{"formula": "ScInO3", "sg": "Pmn2_1", "case": "cell parameters taken from YScO3", "xc": "DFT-PBEsol", "calculated bandgap [eV]": 2.0}
{"formula": "LaOs2Ge2", "sg": "I4/mmm", "xc": "DFT (r2SCAN)", "lowest q = 0 optical phonon frequency ν_opt (minus sign if imaginary) [1/cm]": 96.76}
{"formula": "Sr4AuZn3", "sg": "Pmm2", "case": "biaxially strained by -3% in the (001) plane, cell otherwise fixed", "xc": "hybrid DFT (HSE06)", "calculated bandgap [eV]": 0.0}
{"formula": "MgZnSe2", "sg": "Cm", "xc": "LC-ωPBE", "remark": "doubtful: it includes the strain energy of another functional's geometry", "total energy with respect to the Pmc21-ordered phase [meV atom⁻¹]": 7.504}
{"formula": "chromium sesquioxide", "sg": "Immm", "case": "spin spiral, turn angle 120°", "lab value": "Cr2O3 (R-3c): ordered moment 2.8 μB (for Cr, 4.2 K)", "xc": "DFT-PBEsol", "largest single-site spin moment (m_max) [μB]": 2.261, "relative energy (ferromagnetic start = 0) [meV per Cr atom]": -65.29}
{"formula": "MgTi2O4", "sg": "Fd-3m", "xc": "DFT (r2SCAN)", "enthalpy of formation [eV atom⁻¹]": -3.1}
{"formula": "PbSn2HgSe4", "sg": "Cmmm", "xc": "TM", "remark": "doubtful", "DOS within ~0.4 eV of EF [states/eV per atom]": 0.199}
{"formula": "γ-CuTi-type TiAg", "xc": "DFT-PBEsol", "remark": "doubtful", "average Fermi velocity [10⁵ m/s]": 3.735}
{"formula": "TeBr", "sg": "C2/m", "case": "applied [010]–[100] shear of +2.25%", "xc": "rev-vdW-DF2", "calculated Eg (direct) [eV]": 0.823}
{"formula": "K2UF6", "sg": "P-62m", "lab value": "volume 15.49 Å³/atom (diffraction)", "xc": "DFT-PBEsol", "cell volume per atom [Å3/atom]": 15}
{"formula": "TaNb3Co2Si4", "sg": "Cm", "xc": "PET-OMat-S (machine-learned potential)", "bulk modulus K [GPa]": 205}
{"formula": "Ti10FeCo", "sg": "I4/mmm", "xc": "SevenNet-0 (machine-learned potential)", "remark": "without LO-TO splitting", "ω_max(Γ) [1/cm]": 218}
{"formula": "NaCu3Te2", "sg": "R-3m", "xc": "r2SCAN+D4", "remark": "doubtful: this method may have relaxed the cell to another structure than the given one", "calculated Eg (direct) [eV]": 0.632}
{"formula": "zinc metasilicate ilmenite", "case": "biaxially strained by +2% in the (10-10) plane, cell otherwise fixed", "xc": "SG4", "electron effective mass [m_0]": 0.33}
{"formula": "Mo2Co", "sg": "I4/mcm", "case": "under uniaxial strain of -2.25% in the [110] direction", "xc": "DFT (r2SCAN)", "DOS within ~0.2 eV of EF [states/eV per atom]": 1.012, "strain energy Es [meV atom⁻¹]": 6.136, "longitudinal stress in uniaxial tension (+) or compression (−) [GPa]": -6.488}
{"formula": "ε-trinickel nitride", "case": "biaxial ε∥ = +1%, (10-10) plane", "xc": "vdW-DF2", "DOS within ~0.2 eV of EF [states/eV per atom]": 0.603}